Simulation summary

PBE run on Mg2H3F [Imma] finished: mean electron effective mass = 0.66 m_e
PBE+D3(BJ) run on GaBNAs [P-6m2], +1% isotropic strain within the (0001) plane finished: volume = 16.0 Å³/atom
PBEsol run on CaF2-type nickel disilicide, at p = 5 GPa finished: density of states within about 0.2 eV of the Fermi level = 0.293 states/eV per atom, mean Fermi velocity = 6.379 10⁵ m/s, Drude plasma energy (mean over directions) = 5.446 eV, resistivity times mean free path, ρλ (mean over directions) = 13.18 10⁻¹⁶ Ω m²; vs experiment: NiSi2 (Fm-3m) at ambient pressure: plasma energy 4.6 eV (Drude fit to optical constants)
PBEsol run on cassiterite (stannic oxide), initial symmetry Pnnm finished: formation energy = -1.75 eV/atom; vs experiment: formation enthalpy -580.7 kJ/mol (tetragonal, 298 K)
PBEsol run on c-boron nitride, +3% isotropic strain within the (001) plane finished: energy relative to the unstrained cell = 27.60 meV/atom, mean in-plane stress, positive in tension = 23.98 GPa
PBE run on strontiofluorite (strontium fluoride) (remark: without LO-TO splitting) finished: highest zone-center phonon frequency = 294 cm-1; vs experiment: highest zone-centre phonon 383 cm⁻¹ (fluorite, 300 K)
PET-OMAD-S (machine-learned potential) run on Sc2SbP [P4/mmm] finished: transverse speed of sound in a polycrystal = 3.116 km/s, elastic Debye temperature = 371.9 K
PBE run on Zr3TiN4 [Pm-3m] finished: volume = 11.5 Å³/atom